Calculated properties

MoAl5 [P6322] was studied in mBEEF, where its V/N equals 15.0 Å^3/atom. In experiments on it, the volume is 15.43 Å³/atom (diffraction).

ScGaInAlN₄ [#6] (1 + 1 superlattice) was studied in HSE06+BSE, where its median of the optical transition energies equals 6.203 eV.

CsAg₂IBrCl [#59] (2 + 2 superlattice) was studied in PBEsol, where its V/N equals 34.0 Å^3/atom.

1T-ZrTe₂ [#164] was studied in RPA@PBEsol (remark: doubtful: it includes the strain energy of another functional's geometry), where its formation energy from the elements equals -1.00 eV atom⁻¹. When ZrTe2 (P-3m1) is measured, the formation enthalpy is -294.1 kJ/mol, or -1.016 eV/atom (powder, 298.15 K, fluorine combustion calorimetry).

Ce₂AgAuGe₂ [#156] (1 + 1 superlattice) was studied in PET-OMat-S (machine-learned potential), where its θD from the mean sound velocity equals 239.4 K.

Within PBEsol, ZnCdSe₂ [#156] (3 + 3 superlattice) is found to have a V/N of 25.2 Å^3/atom.

Within AM05, Ti₃Nb₃Si₂ [#25] (1 + 1 superlattice) is found to have a reflectance R at λ = 589 nm of 57.96 %, an index of refraction n for 589 nm light of 3.714, an absorption index k at 589 nm of 3.621, an index of refraction n for 193 nm light of 1.575 and an absorption index k at 193 nm of 2.423.

PdAgAuSe [#38] (1 + 1 superlattice) was studied in SCAN+rVV10, where its calculated VBM–CBM gap equals 0.00 eV.